Computed values

orthorhombic MnCrAl2O4Cl4 (space group Fmm2, orthorhombic), freestanding sheet, 1 layer thick | HSE (remark: doubtful) | ionization potential 7.9 eV
orthorhombic WGeSi (space group Cmcm, orthorhombic) | GGA-PBE | lattice constant a 4.656 Å | lattice constant b 8.078 Å | lattice constant c 4.645 Å
trigonal GaAl2AsSb2 (space group P3m1, trigonal) | PET-OMat-S (machine-learned potential) | energy of formation -0.2 eV per atom
monoclinic BiSbSeTe2 (space group C2/m, monoclinic), freestanding sheet, 1 layer thick | PBEsol+D3(BJ) | calculated band gap 0.8 eV
tetragonal Al2PAs (space group P-4m2, tetragonal), (100) surface plane, 6.0 Å thin film | HSE | calculated band gap 1.0 eV
rhombohedral SrAg4As2 (space group R-3m, rhombohedral) | GGA-PBE | density of states within about 0.2 eV of the Fermi level 0.104 states/eV per atom
CsRbClI (space group Cmm2) | GGA-PBEsol | density 4.224 g/cm³ | mean distance to the nearest neighbour 3.578 Å | mean distance from I to its 14 nearest neighbours 3.954 Å
Li2AsPSe4 (space group Cm) | PET-OMat-S (machine-learned potential) | volume 22 Å³ per atom
ferroelectric LiNbO3 (space group R3c, rhombohedral), neutral Nb antisite on the Li site (NbLi), 40-atom cell, μi = μi(pure element) | PW91 (remark: doubtful: it includes the strain energy of another functional's geometry) | defect formation energy 2.3 eV
CdZnS2 (space group P3m1), (11-20) surface, 3.9 Å film | GGA-PBEsol | electron affinity 3.6 eV
monoclinic TiSnS4 (space group C2/m, monoclinic) | PBE+D3(BJ) | energy of formation -0.9 eV per atom
hexagonal Ga2TeSe (space group P63mc, hexagonal), freestanding sheet, N = 2 layers | PBE+D3 | calculated band gap 1.0 eV [experimental value: GaTe0.5Se0.5 (alloy, monoclinic, C2/m): band gap = 1.8 eV (nanostructure, photoluminescence)]
BiSb3O2S4, freestanding sheet | r²SCAN | energy of formation -0.6 eV per atom
tetragonal Fe2RhCo (space group P4/mmm, tetragonal), (110) surface plane, 8.2 Å thin film | GGA-PBEsol | density of states within about 0.2 eV of the Fermi level 0.754 states/eV per atom | spin polarisation near the Fermi level -53.82 % | largest spin moment on one atom 2.990 μB
rhombohedral SbBr3 (space group R-3, rhombohedral), freestanding sheet, 1 layer thick | r2SCAN+D3(BJ) | electron affinity 3.8 eV
CdMg3ZnO5 (space group Cm) | GGA-PBE | density 4.207 g/cm³ | mean distance to the nearest neighbour 2.011 Å | lattice constant a 11.04 Å | lattice constant b 3.324 Å | lattice constant c 8.176 Å | β of the conventional cell 119.5 °
monoclinic LiLa2TaO6 (space group P21/c, monoclinic) | GGA-PBEsol (remark: doubtful) | hole mass (harmonic mean over directions) 1.465 m_e
BN (space group F-43m), (110) surface, 7.7 Å film | HSE06@PBE | calculated band gap 3.9 eV [experimental value: bulk BN (zincblende, F-43m): band gap = 6.4 eV (300 K)]
hexagonal InGaS2 (space group P63mc, hexagonal) | PBE+D3(BJ) | calculated smallest direct gap 0.989 eV
ZrTiN2 (space group P3m1), Nb substituting for Zr, 1 in 9 | GGA-PBE | density of states within about 0.4 eV of the Fermi level 0.317 states/eV per atom
rock-salt YSb (space group Fm-3m, cubic), (001) surface plane, 12.2 Å thin film | SevenNet-0 (machine-learned potential) | surface energy 0.5 J/m²
Sn2Si3C5 (space group R3m), neutral Si vacancy (site 3 of 3), 30-atom cell | GGA-PBEsol | mean outward shift of the defect site's first shell of neighbours 0.390 Å | largest shift of a host atom 0.461 Å
orthorhombic SrCu2O3 (space group Cmmm, orthorhombic) | SevenNet-0 (machine-learned potential) | volume 14 Å³ per atom
tetragonal In2AlNSb2 (space group I-4m2, tetragonal) | GGA-PBEsol | energy of formation 0.2 eV per atom